Calculated properties

tetragonal Nb<sub>2</sub>TaB<sub>2</sub> in P4/mbm, +1.5% biaxial strain parallel to (001)
functional: vdW-DF-C09
density of states N(E) averaged over approximately E<sub>F</sub> ± 0.2 eV: 0.290 states/eV per atom

MoTe2, sheet
functional: PBEsol
remark: without LO-TO splitting
top zone-centre optical mode: 295 cm-1

2H-tungsten(IV) sulfide
functional: rev-vdW-DF2
V/N: 18.0 A^3/atom
measured: volume = 17.68 Å³/atom (diffraction)

orthorhombic Ti<sub>3</sub>Ba<sub>4</sub>O<sub>10</sub> in Cmce
functional: PBEsol
effective mass of electrons: 0.65 m_e

trigonal MoW<sub>2</sub>SnS<sub>8</sub> in P3m1, -3% strain along the [11-20] axis, no transverse cell relaxation
functional: PBE+D3(BJ)
density of states N(E) averaged over approximately E<sub>F</sub> ± 0.4 eV: 0.101 states/eV per atom
energy difference ΔE with respect to the unstrained lattice: 11.58 meV atom⁻¹
σ (uniaxial, tension positive): -6.600 GPa

trigonal InAlYN<sub>3</sub> in P3m1
functional: HSE06
calculated smallest direct gap: 3.126 eV

monoclinic ZrHf<sub>2</sub>GeO<sub>8</sub> in Cm, in the Hf<sub>2</sub>TiGeO<sub>8</sub> lattice
functional: r2SCAN
calculated smallest direct gap: 4.862 eV

2H-germanium, -0.75% biaxial strain parallel to (0001)
functional: GFN1-xTB (tight binding)
remark: without LO-TO splitting
top zone-centre optical mode: 239 cm-1
measured: unstrained Ge (4-layer polytype, P63/mmc): highest zone-centre phonon = 299 cm⁻¹ (powder, Raman)